First-principles data

[r2SCAN] GaAlN2 [P3m1]: cell volume per atom = 10.9 Å3/atom
[Stillinger-Weber (force field)] WS2, free-standing 2D crystal, uniaxial ε = -0.5% along the shortest lattice translation: frequency of the lowest Γ-point optical mode (negative values denote imaginary frequencies) = 276.8 cm^-1
[LDA] TaNbN2 [C2/m], (001) plane strained biaxially by -1.5%: average DOS within approximately ±0.2 eV of the Fermi level = 0.186 states/eV per atom
[PBEsol] EuSn3 [P4/mmm]: length of lattice vector a = 4.684 Å, c lattice constant = 4.675 Å, ρ = 8.227 g/cm³, nearest-neighbor distance averaged over all atoms = 3.309 Å
[PBE] Ag3Cd [P6_3/mmc], +0.75% [0001] uniaxial strain: average DOS within approximately ±0.2 eV of the Fermi level = 0.228 states/eV per atom, ΔE vs. the undeformed cell = 0.462 meV/atom, applied uniaxial stress (σ > 0 for tension) = 1.208 GPa
[SevenNet-0 (machine-learned potential)] PtNiSi [F-43m], +1.5% biaxial strain in the (110) plane: cell volume per atom = 14.3 Å3/atom
[rigid-ion Morse (force field)] Mg2ZrO4 [Fd-3m]: cell volume per atom = 12.2 Å3/atom
[MACE-MPA-0 (machine-learned potential)] Zn2SiGeN4 [Pc]: shear modulus (VRH average) = 101.1 GPa, Hill Young's modulus E_H = 255.5 GPa, Poisson's ratio (Voigt–Reuss–Hill average) = 0.264, aggregate compressional wave velocity V_P = 7.700 km s⁻¹, aggregate shear-wave velocity V_S = 4.362 km s⁻¹, Debye temperature Θ_D from the average sound velocity = 644.8 K
[r2SCAN] ZnHgH3F [Amm2] (remark: doubtful: it includes the strain energy of another functional's geometry): enthalpy of formation = -0.28 eV/atom
[PBE+D3(BJ)] B4AsSb3 [Amm2]: enthalpy of formation = 0.34 eV/atom
[PBEsol] FePtNi6 [Fm-3m], (111) plane strained biaxially by +2%: average DOS within approximately ±0.2 eV of the Fermi level = 1.228 states/eV per atom, spin polarization ratio near the Fermi energy = -70.68 %, largest single-site spin moment (m_max) = 3.034 μB
[MACE-MPA-0 (machine-learned potential)] LiAsO2 [R-3m] (remark: without LO-TO splitting): highest phonon wavenumber at q = 0 (without LO–TO splitting) = 422 cm^-1
[LDA] MoTe2, free-standing 2D crystal: in-plane ⟨Y_2D⟩ = 89.44 N/m
[PBE] Sc5InN6 [Cmmm], [100], [001] shear strain component = +3% (remark: doubtful: the gap is so narrow that the bands may be inverted): electron band mass = 0.27 mₑ
[LDA] InAl2P3 [P3m1]: cell volume per atom = 17.4 Å3/atom
[r2SCAN] HfTe2, free-standing 2D crystal: average DOS within approximately ±0.2 eV of the Fermi level = 0.149 states/eV per atom
[LDA] ScInGaN3 [Imm2], +2.4% biaxial strain in the (001) plane: calculated energy band gap = 1.13 eV
[PBEsol] Hf2TiGeO8 [P2/m], using the Hf2SnGeO8 cell parameters: nearest-neighbor distance averaged over all atoms = 1.987 Å, avg. NN distance at the Ti site (6 neighbors) = 2.005 Å
[PBEsol] Pb5Cl2Br8 [P4/n] (remark: doubtful): hole effective mass m_h* harmonically averaged over directions = 1.252 mₑ
[GFN1-xTB (tight binding)] Co3NiSi8 [R-3m]: cell volume per atom = 13.9 Å3/atom
[PBE] SrZnAsI [Pmm2]: electron band mass = 0.21 mₑ
[PBE] Mo10Ge3Si3 [Fmm2], -1.6% [100] uniaxial strain: length of lattice vector a = 4.862 Å, unit cell dimension b = 13.91 Å, c lattice constant = 13.88 Å, ρ = 8.928 g/cm³, nearest-neighbor distance averaged over all atoms = 2.532 Å, smallest first-neighbour distance of germanium = 2.570 Å
[PBEsol] Sr2TiSnO6 [P4/mmm]: ρ = 5.752 g/cm³, nearest-neighbor distance averaged over all atoms = 2.123 Å, length of lattice vector a = 3.989 Å, c lattice constant = 7.943 Å, avg. NN distance at the Sr site (12 neighbors) = 2.817 Å
[LDA (VWN)] rock-salt YSe: calculated energy band gap = 0.00 eV [observed: band gap = 0 eV (a metal, no gap)]
[SevenNet-0 (machine-learned potential)] LuTaS4 [P-4m2]: cell volume per atom = 20.0 Å3/atom
[PBE] Ga3P2As [Imm2], +2.4% [001] uniaxial strain: hole effective mass m_h* harmonically averaged over directions = 0.137 mₑ, ΔE vs. the undeformed cell = 3.324 meV/atom, applied uniaxial stress (σ > 0 for tension) = 2.162 GPa
[PBE] LuYO3 [P3m1]: ρ = 7.833 g/cm³, nearest-neighbor distance averaged over all atoms = 2.246 Å, length of lattice vector a = 3.618 Å, c lattice constant = 5.833 Å, avg. NN distance at the Lu site (7 neighbors) = 2.342 Å
[GW (G₀W₀@PBE)] Ba2LaSbO6 [R-3]: calculated lowest direct band-gap energy E_dir = 5.580 eV
[PBEsol] Zn2SeTe [P3m1]: electron band mass = 0.07 mₑ
[PBEsol] AgIn2 [P6/mmm]: mean carrier speed at the Fermi energy = 11.64 10⁵ m/s
[GW (G₀W₀@PBE)] GaAl3O6 [R-3]: calculated energy band gap = 7.02 eV [observed: GaAl3O6 (alloy, R-3c): band gap = 7.88 eV (film, XPS energy-loss onset)]
[SCAN] PtTe [R-3m]: calculated energy band gap = 0.00 eV [observed: band gap = 0 eV (a metal, no gap)]